Simulation summary

CdSb2TiS6 (R3) by PBE => cell volume per atom 23.4 Å³ per atom
high-temperature clinopyroxene LiCrSi2O6, no spin by r2SCAN => lattice constant a 9.713 Å, lattice constant b 8.402 Å, c-axis lattice parameter 5.112 Å, ρ 3.564 g/cm3, average nearest-neighbour interatomic distance 1.687 Å
MgLiSn (F-43m, cubic) by PBE (remark: without LO-TO splitting) => highest Γ-point phonon frequency 371 1/cm
4H-carborundum, +3% biaxial strain in the (0001) plane, other dimensions held by TASK => conduction-band effective mass 0.33 m0 [measured: unstrained SiC (4H, P63mc): electron mass = 0.4 m_e (per valley with 3 valleys, used for Richardson constant on (0001))]
Na6SbBi (P-6m2, hexagonal) by PBE+D3(BJ) => calculated minimum direct band gap 0.171 eV
Na6ZnS4 (P63mc, hexagonal) by HSE06@PBE => calculated band gap 3.22 eV [measured: band gap = 3.47 eV (diffuse reflectance)]
rutile hafnium(IV) oxide by PBEsol => cell volume per atom 12.3 Å³ per atom [measured: HfO2 (P21/c): volume = 11.53 Å³/atom (diffraction)]
MgZn4S5 (R3m), at 16 GPa by LDA => calculated band gap 2.69 eV